* LaMnPoO6 [C2/c]: r²SCAN+U shifted to the HSE06 gap refractive index at long wavelengths 2.10, electronic permittivity 4.40, refractive index at 589 nm 2.21, birefringence at long wavelengths 0.165, birefringence at 589 nm 0.187, onset of direct absorption at 1 per μm 2.30 eV
* Cd3(SeO3)2Cl2 [C2/m]: r2SCAN field gradient Vzz (Se) -34.8 ×10²¹ V/m², field gradient's asymmetry (Se) 0.09, field gradient Vzz (Cl) -7.83 ×10²¹ V/m², field gradient's asymmetry (Cl) 0.64, quadrupole coupling size (Cl) 15.5 MHz, highest NQR line (Cl) 8.25 MHz
* alpha-Ti2Be17: r2SCAN unscreened plasma energy of free electrons 3.93 eV, lowest plasmon 19.41 eV, plasmonic quality −ε1/ε2 at 633 nm 0.00, sunlight absorbed by an opaque piece 44 %, daylight through a 10 nm film 26 %, width of hyperbolic range 0.00 eV
* KMnBr4 [P-1]: r²SCAN+U+rVV10 shifted to the HSE06 gap computed onset above band gap 0.12 eV, onset of direct absorption at 10 per μm 1.55 eV, direct absorption at 589 nm 15 per μm, efficiency of an ideal solar cell 0.5 μm thick by direct absorption 29.2 %
* Ti5Ru6Al [Immm]: r2SCAN plasma frequency 3.70 eV, rms Fermi velocity 5.85 ×10⁵ m/s, resistivity times mean free path 22.1 ×10⁻¹⁶ Ω m², lowest plasma frequency 3.43 eV, highest plasma frequency 4.01 eV, resistivity times mean free path along best axis 18.9 ×10⁻¹⁶ Ω m²
* ScHfCr4 [F222]: r2SCAN mean Bader basin volume (Sc) 11.8 Å³, mean Bader basin volume (Hf) 18.6 Å³, mean Bader basin volume (Cr) 18.1 Å³
* Pd8Cu2Ga [C2/m]: r2SCAN quadrupole coupling size (Ga) 6.48 MHz, highest NQR line (Ga) 3.39 MHz
* Ba3Au2 [R-3m]: r²SCAN+rVV10 plasma frequency 1.72 eV, rms Fermi velocity 3.45 ×10⁵ m/s, resistivity times mean free path 63.2 ×10⁻¹⁶ Ω m², lowest plasma frequency 1.40 eV, highest plasma frequency 2.22 eV, resistivity times mean free path along best axis 42.9 ×10⁻¹⁶ Ω m²
* URhGe2 [Immm]: r2SCAN magnetic moment 0.00 μB/atom [experiment: saturation moment per atom 0.192 μB (single crystal, 2 K, SQUID magnetometry)]
* PON3H6 [P21/c]: r²SCAN+rVV10 nearest neighbours (N–H) 1.02 Å, nearest neighbours (P–O) 1.50 Å
* Zr2PtAl3 [R-3m]: r2SCAN permittivity at 633 nm (ε1) -0.82, permittivity at 633 nm (ε2) 20
* Sc2Co3Pt [P63/mmc]: r2SCAN magnetic moment 0.58 μB/atom